compound; space group; system; theory; electron affinity [eV]; experimental value
beta-indium(II) selenide; -; freestanding sheet, number of layers: 3; rVV10; 5.11; InSe (layered, R3m): electron affinity 4.45 eV (few layers)
cubic scandium(III) nitride; -; (110) surface plane, d_slab = 9.6 Å; HSE06; 2.50; -
magnesium tantalum niobium oxide (MgTaNbO6); P-421m; (100) surface plane, d_slab = 7.1 Å; r²SCAN; 5.01; -
vacancy-ordered double perovskite cesium chlorostannate; Fm-3m; (110) surface plane, d_slab = 11.0 Å; GGA-PBEsol; 4.47; -